First-principles data

## barium chloride (101̄0) (space group P6̄2m), thickness t = 20.7 Å
DFT-r2SCAN results
surface energy: 0.32 J/m²

## gallium telluride (space group R3m), 2D form, layer count 4
HSE06@PBE results
remark: doubtful
ionization potential: 4.85 eV
observed: GaTe (C2/m): ionisation energy = 4.95 eV

## ordered Ge₀.₁₂₅Si₀.₈₇₅ (space group R3m), neutral oxygen in an interstitial position, 32-atom host supercell
optB88-vdW results
computed widest gap near the Fermi level: 0.692 eV
computed gap between filled and empty levels: 0.692 eV

## Li₃AgH₄F₈ (space group R3̄m)
vdW-DF2 results
formation energy: -2.24 eV per atom

## NiAuSn2 (space group P-3m1), (11-20) surface, 8.3 Å film
DFT-PBEsol results
density of states within about 0.2 eV of the Fermi level: 0.725 states/eV per atom

## ordered Sc₀.₇₅Al₀.₂₅N (112̄0) (space group R3̄m), thickness t = 4.7 Å
DFT-r2SCAN results
electron affinity: 3.23 eV

## Pd₂Au₃Ag (space group C2/m)
DFT-r2SCAN results
lattice constant a: 4.972 Å
lattice constant b: 8.637 Å
lattice constant c: 4.917 Å
density: 15.20 g/cm³
mean distance to the nearest neighbour: 2.846 Å
β of the conventional cell: 109.4 °

## MgZnW2O8 (space group P2), F substituting for O (site 3 of 4), 1 in 16
DFT-PBE results
lattice constant a: 4.730 Å
lattice constant b: 5.758 Å
lattice constant c: 5.047 Å
mean distance from the doped site to its nearest neighbour: 2.037 Å
change in volume per atom: 0.734 %

## η2-AlCu (100), thickness t = 10.9 Å
revPBE results
work function: 3.98 eV

## NaBi, (110) film, about 12 Å thick ({100} on the underlying cubic axes), with Cd for the outermost Na
RPBE results
remark: doubtful
density of states within about 0.2 eV of the Fermi level: 0.352 states/eV per atom

## hexagonal diamond silicon
HSE06@PBE results
computed band gap: 0.97 eV
observed: band gap = 1.2 eV (4-layer polytype, optical transmission)

## Cu₂CoO₃ (100) (space group Pmmn), thickness t = 5.7 Å
DFT-PBE results
remark: not the ground state
mean distance to the nearest neighbour: 1.794 Å
distance between the film's outermost nuclei: 4.723 Å
shortest distance between two atoms: 1.712 Å

## HfTaN₂ (space group P6̄)
SevenNet-0 (machine-learned potential) results
formation energy: -1.26 eV per atom

## Pt₄AlTlP₃I₃ (space group P3m1)
PET-OMAD-S (machine-learned potential) results
elastic constant C44: 24.63 GPa
highest zone-centre vibration of the computed cell: 354.9 cm⁻¹

## Ga₆P₅N (space group P31m)
HSE06@PBE results
computed band gap: 1.31 eV

## GeSiO4 (space group C2221), P substituting for O (site 1 of 2), 1 in 16
HSE06@PBE results
remark: doubtful
computed widest gap near the Fermi level: 2.680 eV